Task: estimate the r2SCAN result for La3TiIn12 [#123].
Answer: log moment slope with log volume 2.30 and hydrostatic bulk modulus 56.5 GPa

Q: What does r2SCAN give for ZrMnAs [#189]?
A: The log moment slope with log volume is 0.92 and the hydrostatic bulk modulus is 127 GPa.

Q: What does r2SCAN give for V2Fe3Pt3 [#47]?
A: The log moment slope with log volume is 1.08 and the hydrostatic bulk modulus is 189 GPa.

Q: What does r2SCAN give for SrFeNiP2 [#119]?
A: The log moment slope with log volume is 0.91 and the hydrostatic bulk modulus is 76.7 GPa.

Task: estimate the r2SCAN result for CoNi15 [#123].
Answer: log moment slope with log volume 0.56 and hydrostatic bulk modulus 218 GPa

Q: What does r2SCAN give for VSbS2 [#15]?
A: The log moment slope with log volume is 0.57 and the hydrostatic bulk modulus is 67.5 GPa.

Q: What does r2SCAN give for Ni3Cu [#12]?
A: The log moment slope with log volume is 0.97 and the hydrostatic bulk modulus is 203 GPa.

Task: estimate the r2SCAN result for CaNi4Zn [P-6m2].
Answer: log moment slope with log volume 2.63 and hydrostatic bulk modulus 124 GPa

Q: What does r2SCAN give for Ti2Ta5 [#139]?
A: The log moment slope with log volume is 3.53 and the hydrostatic bulk modulus is 161 GPa.

Q: What does r2SCAN give for CrFeRh2 [#139]?
A: The log moment slope with log volume is 0.83 and the hydrostatic bulk modulus is 205 GPa.

Task: estimate the r2SCAN result for EuCu2Sn2 [#12].
Answer: log moment slope with log volume 0.04 and hydrostatic bulk modulus 69.2 GPa

Q: What does r2SCAN give for Ti2V3Fe [#166]?
A: The log moment slope with log volume is 24.3 and the hydrostatic bulk modulus is 169 GPa.

Q: What does r2SCAN give for TiNbIn2 [#123]?
A: The log moment slope with log volume is 12.1 and the hydrostatic bulk modulus is 110 GPa.

Q: What does r2SCAN give for GdYO2 [#166]?
A: The log moment slope with log volume is 0.02 and the hydrostatic bulk modulus is 108 GPa.

Q: What does r2SCAN give for Sc4RhIn [F-43m]?
A: The log moment slope with log volume is 1.01 and the hydrostatic bulk modulus is 80.7 GPa.

Q: What does r2SCAN give for LaNi4Au [P-6m2]?
A: The log moment slope with log volume is 1.87 and the hydrostatic bulk modulus is 139 GPa.

Task: estimate the r2SCAN result for Sr4Ag2Mn3O8Se2 [#139].
Answer: log moment slope with log volume 0.22 and hydrostatic bulk modulus 101 GPa

Task: estimate the r2SCAN result for Ti4Co5Cu [#123].
Answer: log moment slope with log volume 1.93 and hydrostatic bulk modulus 163 GPa

Task: estimate the r2SCAN result for Ca12Zn5In [#71].
Answer: log moment slope with log volume -0.61 and hydrostatic bulk modulus 25.9 GPa

Task: estimate the r2SCAN result for Ti2Ge [#129].
Answer: log moment slope with log volume 2.01 and hydrostatic bulk modulus 129 GPa

Task: estimate the r2SCAN result for ScZr2P [#63].
Answer: log moment slope with log volume 3.11 and hydrostatic bulk modulus 101 GPa

Q: What does r2SCAN give for La2FeGe2 [#12]?
A: The log moment slope with log volume is 0.47 and the hydrostatic bulk modulus is 64.9 GPa.

Q: What does r2SCAN give for SrRh2Sb2 [P4/nmm]?
A: The log moment slope with log volume is 1.69 and the hydrostatic bulk modulus is 102 GPa.

Q: What does r2SCAN give for Eu3Al2Ge4 [C2/m]?
A: The log moment slope with log volume is -0.01 and the hydrostatic bulk modulus is 54.4 GPa.

Task: estimate the r2SCAN result for Ni2MnGa [#12].
Answer: log moment slope with log volume 0.48 and hydrostatic bulk modulus 167 GPa
When Ni2MnGa (Fm-3m) is measured, the bulk modulus is 133 GPa.

Q: What does r2SCAN give for Sr9In3O2 [#164]?
A: The log moment slope with log volume is 0.31 and the hydrostatic bulk modulus is 32.3 GPa.

Q: What does r2SCAN give for Hf4CoNi3 [#25]?
A: The log moment slope with log volume is 4.25 and the hydrostatic bulk modulus is 158 GPa.

Q: What does r2SCAN give for YAg6F12 [R-3]?
A: The log moment slope with log volume is 0.25 and the hydrostatic bulk modulus is 58.2 GPa.

Task: estimate the r2SCAN result for Fe4Ir2AlSi [#115].
Answer: log moment slope with log volume 0.86 and hydrostatic bulk modulus 210 GPa

Q: What does r2SCAN give for B2 VFe?
A: The log moment slope with log volume is 2.63 and the hydrostatic bulk modulus is 111 GPa.
Experiment gives it a bulk modulus of 176 GPa (ultrasonic pulse-echo).

Task: estimate the r2SCAN result for Co2Ni2Cu [#164].
Answer: log moment slope with log volume 0.55 and hydrostatic bulk modulus 207 GPa

Task: estimate the r2SCAN result for Sc2Ni3Al9 [#15].
Answer: log moment slope with log volume 3.55 and hydrostatic bulk modulus 119 GPa